Simulation summary

With PBEsol, we obtain for B2PSb (R3m, No. 160) a computed bandgap energy of 0.18 eV. Calculations on LiAlTe2 (I4/mcm, No. 140) with B3PW91 yield a computed bandgap energy of 2.33 eV. With HISS, we obtain for Zr2TeSe (Imma, No. 74) a computed bandgap energy of 0.00 eV. With r2SCAN, we obtain for YCu4Zn2 (I4/mmm) (+0.75% biaxial strain in the (001) plane) a computed bandgap energy of 0.00 eV. Calculations on CoMn3B2 (Fmm2) (on the lattice of PdMn3B2) with HSE06 yield a computed bandgap energy of 0.00 eV. With PBEsol, we obtain for ScInGa2N4 (C2/m, No. 12) (using the ScInAl2N4 cell parameters) a computed bandgap energy of 1.68 eV. With r2SCAN, we obtain for TaNbRh2Pt2Zn2 (C222, No. 21) a computed bandgap energy of 0.00 eV. Calculations on B2NP (I-42d, No. 122) (at 6 GPa) with LMBJ yield a computed bandgap energy of 3.22 eV. With HSE06, we obtain for Na2LiTlI4 (Cmmm, No. 65) ((010)-plane biaxial strain: +1%) a computed bandgap energy of 3.60 eV. When HgGa2Se4 (I-4) is measured, the band gap is 1.95 eV (single crystal, photoelectric measurements). With r2SCAN, we obtain for HgGa2Se4 (P-42m) a computed bandgap energy of 1.10 eV. Calculations on ZrTi2PdO (I4/mcm) with HISS yield a computed bandgap energy of 0.00 eV. Calculations on Pb3Sn3S2Se4 (P-3m1, No. 164) with HSE06 yield a computed bandgap energy of 0.18 eV. With HSE06, we obtain for Mg4Cd2Te5Se (P1) a computed bandgap energy of 2.51 eV. With evGW0@PBEsol, we obtain for TiSn3O8 (C222, No. 21) a computed bandgap energy of 4.42 eV. With HISS+SOC, we obtain for AgHg2GaS4 (I-42m, No. 121) ((001)-plane biaxial strain: +1%) a computed bandgap energy of 1.70 eV. With N12-SX, we obtain for Nb2Mo2Se5Te3 (P3m1) a computed bandgap energy of 0.00 eV. Calculations on La2H2ClI3 (P3m1, No. 156) (using the Y2H2ClI3 cell parameters) with DD-PBE0 yield a computed bandgap energy of 4.06 eV. Calculations on Sn4SeTe3 (R-3m, No. 166) with TASK yield a computed bandgap energy of 0.39 eV. In the lab, unstrained Ni3Sn (P63/mmc) shows a band gap of 0 eV (a metal, no gap). With HISS, we obtain for L12 Ni3Sn (uniaxial [001] strain of +1.6%, laterally clamped) a computed bandgap energy of 0.00 eV. With r2SCAN, we obtain for PdAu2InSb (P3m1, No. 156) (using the PdNi2InSb cell parameters) a computed bandgap energy of 0.00 eV. As measured, Nb3Sb (A15, Pm-3n) at ambient pressure has a band gap of 0 eV (a metal, no gap). Calculations on Nb3Sb (Pm-3n, No. 223) (at 8 GPa) with LDA (VWN) yield a computed bandgap energy of 0.00 eV. Calculations on Ca4Te3O (Pm-3m, No. 221) with HSE06 yield a computed bandgap energy of 2.39 eV. With HISS, we obtain for La3RuZn2 (P4/mmm, No. 123) ((001)-plane biaxial strain: -1.6%) a computed bandgap energy of 0.00 eV. Calculations on Al2PbBr6 (R3, No. 146) (using the Ga2PbBr6 cell parameters) with LDA yield a computed bandgap energy of 2.19 eV.